Computed values

Q: What does r2SCAN give for Sc6As2PSe3 [C2/m]?
A: The density of states N(E) averaged over approximately EF ± 0.4 eV is 0.404 states/eV per atom, the highest Γ-point phonon frequency of the simulation cell is 310.1 cm^-1 and the Sc2AsSe–Sc2PSe mixing energy (P4/mmm endmembers as reference) is -1.235 meV/atom.

Task: estimate the HSE06 result for CoRh3S8 [R-3m].
Answer: density of states N(E) averaged over approximately EF ± 0.4 eV 0.530 states/eV per atom

Q: What does HSE06 give for TaSi5Mo2Ru4 [I4/mmm]?
A: The density of states N(E) averaged over approximately EF ± 0.4 eV is 0.370 states/eV per atom.

Q: What does r2SCAN give for Au3Cu2Ag [C2/m]?
A: The density of states N(E) averaged over approximately EF ± 0.4 eV is 0.265 states/eV per atom, the arithmetic mean of the Voigt and Reuss shear moduli is 27.90 GPa, the Hill-averaged Young's modulus is 78.61 GPa, the highest Γ-point phonon frequency of the simulation cell is 184.4 cm^-1, the isotropic Poisson ratio (VRH) is 0.409 and the polycrystalline longitudinal elastic wave velocity vl is 3.508 km/s.

Task: estimate the optB86b-vdW result for Ag2NiSnS4 [Fmm2].
Answer: density of states N(E) averaged over approximately EF ± 0.4 eV 0.632 states/eV per atom and largest single-site spin moment (m_max) 0.407 μB

Q: What does LDA+SOC give for Fe2As2O7 [C2/m]?
A: The density of states N(E) averaged over approximately EF ± 0.4 eV is 0.507 states/eV per atom, the largest single-site spin moment (m_max) is 3.578 μB and the largest absolute orbital contribution to an atom's magnetic moment is 0.072 μB.

Q: What does LAK give for CoSn2 [Fm-3m]?
A: The density of states N(E) averaged over approximately EF ± 0.4 eV is 0.613 states/eV per atom.

Q: What does r²SCAN+rVV10 give for cubic spinel MgV2O4 (+1.6% axial strain in the [001] direction) (remark: not the ground state)?
A: The density of states N(E) averaged over approximately EF ± 0.4 eV is 0.499 states/eV per atom, the spin polarization near the Fermi level is 99.49 %, the largest single-site spin moment (m_max) is 1.641 μB, the E_strained − E_unstrained is 0.486 meV/atom and the uniaxial stress σ (positive in tension) is 1.074 GPa.
In the lab, MgV2O4 (Fd-3m) shows an ordered moment of 0.47 μB (for V, the component along c, at a low temperature, by neutron diffraction, on a single crystal).